Computed values

Formula & Space group & System & lab value & Method & Remark & ΔEf [eV atom⁻¹] \\
\hline
CoCuInSb & Pmn21 & - & - & GGA-PBE & - & 0.02 \\
ordered Ga0.2Al0.8As & #8 & - & - & PET-OMat-S (machine-learned potential) & - & -0.45 \\
ordered PdGe0.5Si0.5 & #31 & - & - & GGA-PBEsol & - & -0.56 \\
HfSnSi2O8 & Fmm2 & - & - & GGA-PBE & doubtful: it includes the strain energy of another functional's geometry & -2.51 \\
ordered TiSi0.5Ge0.5O4 & #71 & - & - & r²SCAN & - & -2.79 \\
In4Sb3As & I-42m & - & - & PET-MAD-S 1.6 (machine-learned potential) & - & -0.03 \\
ordered Hf0.2Zr0.4Ti0.4N & #12 & - & - & WC & doubtful: it includes the strain energy of another functional's geometry & -1.89 \\
Ag3Ca3P2As & #189 & - & - & PET-OMAD-S+D3(BJ) (machine-learned potential) & - & -0.86 \\
WNbTa8C10 & #10 & - & - & PET-OMat-S (machine-learned potential) & - & -0.54 \\
VNbC & #156 & - & - & WC & doubtful: it includes the strain energy of another functional's geometry & -0.50 \\
ordered In0.75Ga0.25Sb & #38 & - & - & WC & doubtful: it includes the strain energy of another functional's geometry & -0.07 \\
ZnCuBe4 & #216 & - & - & GGA-PBEsol & - & -0.09 \\
Sc4O3S3 & #155 & - & - & GGA-PBE & - & -2.51 \\
NbTa2C3 & #164 & - & - & GGA-PBEsol & - & -0.67 \\
Al3Pt2 & #164 & - & formation enthalpy -0.9846 eV/atom (quoted from the de Boer and Pretorius compilations) & vdW-DF-cx & doubtful: it includes the strain energy of another functional's geometry & -0.92 \\
InSc2AlO6 & Cm & - & - & GGA-PBE & - & -2.82 \\
Hf3S5Te & Cm & sheet, 1 layer & - & DFT-LDA & doubtful: it includes the strain energy of another functional's geometry & -1.50 \\
Sc2YLaO6 & #146 & - & - & RPBE & doubtful: it includes the strain energy of another functional's geometry & -3.22 \\
Ga3In3P3SbAs2 & #8 & - & - & PET-OMAD-S (machine-learned potential) & - & -0.18 \\
Au8Pb3Ge & P-4m2 & - & - & r²SCAN & - & 0.03 \\
Janus PtSSe & P3m1 & - & - & PET-OMAD-S (machine-learned potential) & doubtful: it includes the strain energy of another functional's geometry & -0.41 \\
monoclinic CsHSO4 & - & - & formation enthalpy -1.7147 eV/atom (298 K) & SevenNet-0 (machine-learned potential) & - & -1.62 \\
SnGeSi2O8 & P1 & - & - & GGA-PBE & - & -2.06 \\
Pt2GeSi & P21/m & - & - & AM05 & doubtful: it includes the strain energy of another functional's geometry & -0.62 \\
ilmenite-type ZnTiO3 & R-3 & - & formation enthalpy -309.1 kcal/mol, or -2.681 eV/atom (298 K) & r²SCAN & - & -2.69 \\
quaternary Heusler CoFeVSi & - & - & - & GGA-PBE & - & -0.48 \\
Cd2SiO4 & Imma & - & - & GGA-PBEsol & - & -1.71 \\
CsSbO2 & #15 & - & - & DFT-LDA & doubtful: it includes the strain energy of another functional's geometry & -1.74 \\
La7Sc & P-6m2 & - & - & GGA-PBEsol & - & 0.05 \\
ordered In0.5Al0.25Ga0.25P0.75As0.25 & #8 & - & - & vdW-DF-cx & doubtful: it includes the strain energy of another functional's geometry & -0.30 \\
Al4NiPt2Ru & #47 & - & - & PET-OMat-S (machine-learned potential) & - & -0.84 \\
BN & #187 & - & BN (phase not stated): formation enthalpy -254.4 kJ/mol (298 K) & rev-vdW-DF2 & - & -1.35 \\